Calculated properties

BEEF-vdW predicts that rhombohedral AlMgAsSe (space group R3m) has a mean electron effective mass of 0.13 electron masses.
LDA gives cubic ZnPtNbLi (space group F-43m) (remark: without LO-TO splitting) a highest zone-center phonon frequency of 423 cm⁻¹.
r2SCAN gives tetragonal Sn4CuPt3Sr2 (space group P-4m2) a lattice constant a of 4.642 Å, a lattice constant c of 10.67 Å, a density of 9.378 g/cm³ and a mean distance to the nearest neighbour of 2.834 Å.
r2SCAN predicts that TlGaTe2 (space group Ama2) (on the lattice of CsGaTe2) has a hole mass (harmonic mean over directions) of 0.737 m_e. In experiments on unstrained TlGaTe2 (I4/mcm), the hole mass is 0.73 m_e (Hall effect analysis).
WC gives tetragonal NiMnZr6 (space group I4/mmm) a density of states within about 0.2 eV of the Fermi level of 1.227 states/eV per atom.
r2SCAN predicts that tetragonal Co6Ti4ScMg (space group I4/mmm) has a density of states within about 0.4 eV of the Fermi level of 0.377 states/eV per atom, a spin polarisation near the Fermi level of 70.36 % and a largest spin moment on one atom of 1.143 μB.
HSE06 gives tetragonal InRu5Hf4 (space group P4/mmm) a density of states within about 0.2 eV of the Fermi level of 0.175 states/eV per atom, a shear modulus (Hill average) of 113.3 GPa, a Young's modulus (Hill average) of 287.4 GPa, an elastic constant C11 of 401.4 GPa, an elastic constant C12 of 117.5 GPa and an elastic constant C13 of 111.8 GPa.
r2SCAN predicts that orthorhombic Ag2GeS2Te (space group Imm2) (+1.5% shear strain between [001] and [100]) has a theoretical smallest direct gap of 0.386 eV.
PBEsol gives monoclinic Al5Ga3PAs7 (space group Pm) (on the lattice of In3Al5PAs7) an onset of strong absorption (10 per μm) of 1.927 eV, a reflectance at 589 nm of 39.71 %, a refractive index at 589 nm of 4.277, an extinction coefficient at 589 nm of 0.728, a refractive index at 193 nm of 0.983 and an extinction coefficient at 193 nm of 2.452.
PBEsol gives tetragonal Zn2CoY3 (space group P4/mmm) a lattice constant a of 3.419 Å, a lattice constant c of 10.50 Å, a density of 6.176 g/cm³, a mean distance to the nearest neighbour of 2.953 Å, a shortest distance from Co to its first shell of neighbours of 2.895 Å and a longest distance from Co to its first shell of neighbours of 2.895 Å.
N12 gives Heusler LuNi2Sn (space group Fm-3m) a density of states within about 0.2 eV of the Fermi level of 0.617 states/eV per atom, a mean Fermi velocity of 4.007 10⁵ m/s, a shear modulus (Hill average) of 45.59 GPa, a Young's modulus (Hill average) of 122.0 GPa, an elastic constant C11 of 187.4 GPa and an elastic constant C12 of 94.48 GPa.
PBEsol gives orthorhombic Ga2NP (space group Pmn2_1) a theoretical band gap of 0.00 eV.